indium(III) arsenide [No. 205] by GGA-PBEsol → modulus of rigidity (Hill average) 26.58 GPa, VRH Young's modulus 68.69 GPa, C11 88.97 GPa, C12 38.11 GPa, C44 27.38 GPa, ν_VRH 0.292 [experimental value: InAs (F-43m): shear modulus = 28 GPa, Young's modulus = 76 GPa (polycrystal), Poisson's ratio = 0.3]
strontium metaplumbate [No. 221] by AM05 → modulus of rigidity (Hill average) 63.59 GPa, VRH Young's modulus 161.8 GPa, C11 256.5 GPa, C12 49.50 GPa, C44 45.40 GPa, ν_VRH 0.272
L12 YIn₃ by PET-MAD-S 1.6 (machine-learned potential) → modulus of rigidity (Hill average) 26.77 GPa, VRH Young's modulus 68.81 GPa, C11 81.29 GPa, C12 39.47 GPa, C44 31.58 GPa, ν_VRH 0.285
CaAg₂GeO₄ [No. 121] by DFT-LDA → modulus of rigidity (Hill average) 10.35 GPa, VRH Young's modulus 30.08 GPa, C11 131.4 GPa, C12 109.2 GPa, C13 98.53 GPa
In6PAs5 [P3m1] by GGA-PBEsol → modulus of rigidity (Hill average) 26.23 GPa, VRH Young's modulus 68.23 GPa, C11 97.45 GPa, C12 39.97 GPa, C13 33.61 GPa, C33 104.3 GPa
wurtzite gallium(III) antimonide by GGA-PBEsol → modulus of rigidity (Hill average) 30.03 GPa, VRH Young's modulus 75.23 GPa, C11 95.57 GPa, C12 33.19 GPa, C13 22.56 GPa, C33 108.4 GPa [experimental value: GaSb (phase not stated): shear modulus = 34.2 GPa (isotropic average); GaSb (zincblende, F-43m): Young's modulus = 88 GPa (isotropic polycrystal average)]
In₂BSb₃ [No. 164] by MACE-MPA-0 (machine-learned potential) → modulus of rigidity (Hill average) 5.82 GPa, VRH Young's modulus 16.18 GPa, C11 57.07 GPa, C12 32.12 GPa, C13 18.30 GPa, C33 19.45 GPa
RbAlSiO4 [P63] by SevenNet-l3i5 (machine-learned potential) → modulus of rigidity (Hill average) 39.38 GPa, VRH Young's modulus 97.43 GPa, C11 101.1 GPa, C12 28.11 GPa, C13 33.00 GPa, C33 187.6 GPa
gray elemental selenium by GGA-PBE → modulus of rigidity (Hill average) 6.42 GPa, VRH Young's modulus 15.72 GPa, C11 7.68 GPa, C12 2.54 GPa, C13 9.35 GPa [experimental value: shear modulus = 6.6 GPa (trigonal gray, polycrystal), Young's modulus = 23.4 GPa (hexagonal, isotropic average from single-crystal elastic constants, ultrasonics), C11 = 18.6 GPa (trigonal, single crystal, 298 K), C12 = 7.1 GPa (hexagonal, single crystal, 300 K), C13 = 20.2 GPa (single crystal)]
Cd₆ZnS₇ [No. 8] by PET-OMAD-S (machine-learned potential) → modulus of rigidity (Hill average) 18.58 GPa, VRH Young's modulus 50.64 GPa, ν_VRH 0.362, longitudinal sound velocity vl (polycrystalline) 4.240 km/s, transverse wave speed cT in a polycrystalline solid 1.969 km/s, ΘD (elastic) 229.3 K
AgCu5Al2 [R-3m] by PET-OMAD-S (machine-learned potential) → modulus of rigidity (Hill average) 28.04 GPa, VRH Young's modulus 78.52 GPa, C11 222.7 GPa, C12 97.09 GPa, C13 75.27 GPa, C33 238.4 GPa
MgZn₄CdS₆ [No. 5] by MACE-MPA-0 (machine-learned potential) → modulus of rigidity (Hill average) 25.82 GPa, VRH Young's modulus 68.34 GPa